We ran PBE+D2 on Cr2NaK3O8 (P-3m1) (under an applied pressure of 6 GPa) and found that its theoretical band gap is 2.9 eV. When Zr2PbSrO6 (Amm2) (keeping the CaPbZr2O6 lattice) is calculated with HSEsol, the theoretical band gap is 4.5 eV. When Cd2SSe (Cm) (50% unlike-species pairs, Cm ordering) is calculated with WC, the theoretical band gap is 0.9 eV. We ran HSEsol on SnMgPb3S5 (I4mm) (keeping the Pb3CdSnS5 lattice) and found that its theoretical band gap is 0.7 eV. We ran GGA-PBE on Ru4Mn2NbTa (R-3m) (under biaxial strain of -1% in the (0001) plane) and found that its theoretical band gap is 0.0 eV. When Ge2Ta2O7 (Fd-3m) (on the lattice of Sn2Ta2O7) is calculated with PBE0@PBE, the theoretical band gap is 4.4 eV. We ran GGA-PBEsol on Ca3Ga2N4 (C2/c) and found that its theoretical band gap is 1.9 eV. When ZnIn2Te4 (I-4) (at 1.5 GPa) is calculated with HSE06@PBE, the theoretical band gap is 1.6 eV. Measurements on ZnIn2Te4 (I-4) at ambient pressure find a band gap of 1.4 eV (roughly, a direct gap, at an unstated temperature, by optical absorption).